{"formula": "CdI2", "case": "sheet, +2% biaxial strain in its plane", "xc": "HSE06@PBE", "electron affinity χ [eV]": 3.53}
{"formula": "ZnS", "sg": "P63mc", "case": "+1.6% biaxial strain in the (0001) plane, other dimensions held", "xc": "DFT-r2SCAN", "mean nearest-neighbor separation [Å]": 2.349, "min. Zn–1NN distance [Å]": 2.348, "longest Zn–X distance (X = first-shell neighbor) [Å]": 2.362}
{"formula": "AgCu₃O₂", "sg": "Cmce", "case": "(001) biaxial strain, ε = +1%", "xc": "DFT (LDA)", "atomic volume [Å³ per atom]": 13.2}
{"formula": "WSe₂", "case": "two-dimensional (2D) nanosheet, isotropic in-plane strain of -0.5%", "xc": "WC", "harmonic mean of the directional hole effective masses [m₀]": 0.431}
{"formula": "BaSrHf₂O₆", "sg": "P4/mmm", "case": "-0.5% [001] uniaxial strain", "xc": "DFT-r2SCAN", "length of lattice vector a [Å]": 4.138, "unit cell dimension c [Å]": 8.227, "density ρ [g/cc]": 7.990, "mean nearest-neighbor separation [Å]": 2.226, "min. Hf–1NN distance [Å]": 2.031, "longest Hf–X distance (X = first-shell neighbor) [Å]": 2.083}
{"formula": "AgMo3", "sg": "P4/mmm", "xc": "DFT-PBEsol", "heat of formation [eV per atom]": 0.42}
{"formula": "CaAgGe", "sg": "P6̄2m", "case": "(0001) biaxial strain, ε = +1.5%", "xc": "DFT-r2SCAN", "N(E) within ~0.2 eV of EF [states/eV per atom]": 0.552, "E_strain [meV atom⁻¹]": 3.129, "mean in-plane stress (negative in compression) [GPa]": 1.488}
{"formula": "CaZnGeBi2", "sg": "P-6m2", "xc": "r2SCAN+rVV10", "heat of formation [eV per atom]": -0.13}
{"formula": "KNaCr₂Se₄", "sg": "C2/m", "case": "ferromagnetic (010) planes stacked antiferromagnetically", "xc": "DFT-PBEsol", "largest atomic spin magnetic moment [μB]": 2.693, "energy difference ΔE relative to the ferromagnetically initialised solution [meV per Cr atom]": 50.85}
{"formula": "Sn₂Si₃CGe₄", "sg": "Imm2", "case": "(001) biaxial strain, ε = +1%", "xc": "vdW-DF", "atomic volume [Å³ per atom]": 24.0}
{"formula": "TiSiTe₂", "sg": "Pmm2", "case": "external pressure of 4.5 GPa", "xc": "rev-vdW-DF2", "atomic volume [Å³ per atom]": 22.7}
{"formula": "ZnMnSeS", "sg": "P3m1", "case": "+1.6% biaxial strain in the (0001) plane, other dimensions held", "xc": "DFT-PBE", "net spin moment [μB/atom]": 1.25}
{"formula": "ordered In₀.₇₅Ga₀.₂₅S", "case": "two-dimensional (2D) nanosheet, isotropic in-plane strain of -0.5%", "xc": "DFT-PBE", "calculated Eg (direct) [eV]": 2.231}
{"formula": "Al₂AsSbO₈", "sg": "P222", "case": "keeping the Al₂AsPO₈ lattice", "xc": "PBE+D3", "harmonic mean of the directional hole effective masses [m₀]": 3.699}
{"formula": "K₂HF", "sg": "P4/mmm", "xc": "DFT-HSE06", "calculated Eg (direct) [eV]": 5.238}
{"formula": "CrO3", "sg": "Ama2", "case": "+1.6% biaxial strain in the (010) plane", "xc": "DFT (LDA)", "E_strain [meV atom⁻¹]": 1.254, "mean in-plane stress (negative in compression) [GPa]": 0.981}
{"formula": "BaFe₃Ni₆P₅", "sg": "P6₃/mmc", "xc": "DFT-PBE", "largest atomic spin magnetic moment [μB]": 0.090}
{"formula": "Ag₃MnO₃", "sg": "P4₂/mnm", "xc": "PBE+U", "length of lattice vector a [Å]": 9.680, "unit cell dimension c [Å]": 4.331}
{"formula": "In₂GaP₂As", "sg": "Imm2", "xc": "DFT-r2SCAN", "bulk modulus B0 [GPa]": 71}
{"formula": "NiCu₂Sn", "sg": "Pmmn", "xc": "PET-OMat-S (machine-learned potential)", "heat of formation [eV per atom]": -0.06, "observed": "NiCu2Sn (alloy, Fm-3m): formation enthalpy -56.39 kJ/mol (298 K, tin solution drop calorimetry)"}
{"formula": "Mn2NiAgAl4", "sg": "Pmmm", "xc": "DFT-PBE", "atomic volume [Å³ per atom]": 13.7}
{"formula": "ZrGeO4", "sg": "P-4m2", "xc": "DFT-PBEsol", "remark": "doubtful", "harmonic mean of the directional hole effective masses [m₀]": 1.535}
{"formula": "ordered Ge₀.₂₅Si₀.₇₅", "sg": "R3m", "case": "(0001) biaxial strain, ε = +1%", "xc": "DFT (LDA)", "frequency of the lowest Γ-point optical mode (negative values denote imaginary frequencies) [cm-1]": 94.79}
{"formula": "ZrVN₂", "sg": "P6̄m2", "xc": "DFT-PBEsol", "remark": "doubtful", "mean Fermi velocity ⟨vF⟩ [10⁵ m/s]": 2.990}